Simulation summary

Q: What does MS-PBEl give for the Ta-Mo compound TaMo7 (P4/mmm, No. 123) (-1.6% uniaxial strain along [110]) (remark: doubtful)?
A: The D(E) averaged from about 0.2 eV below to about 0.2 eV above E_F is 0.486 states/eV per atom.

Task: estimate the rSCAN result for the Mn-Ga compound Mn3Ga (P6_3/mmc, No. 194) (at 4 GPa) (remark: not the ground state).
Answer: D(E) averaged from about 0.2 eV below to about 0.2 eV above E_F 0.864 states/eV per atom, electron spin polarization in an energy window around E_F -12.70 % and largest on-site spin moment 1.936 μ_B
Measurements on Mn3Ga (I4/mmm) at ambient pressure find an ordered moment of 2 μB (powder, for Mn, neutron diffraction).

Task: estimate the LDA result for dichromium nitride (I4_1/amd, No. 141).
Answer: D(E) averaged from about 0.2 eV below to about 0.2 eV above E_F 0.985 states/eV per atom

Task: estimate the mBEEF result for molybdenum monoboride (I4_1/amd, No. 141) (-4.5% uniaxial strain along [001]).
Answer: D(E) averaged from about 0.2 eV below to about 0.2 eV above E_F 0.309 states/eV per atom, ΔE vs. the undeformed cell 35.39 meV atom⁻¹ and axial stress under uniaxial loading (tensile positive) -25.69 GPa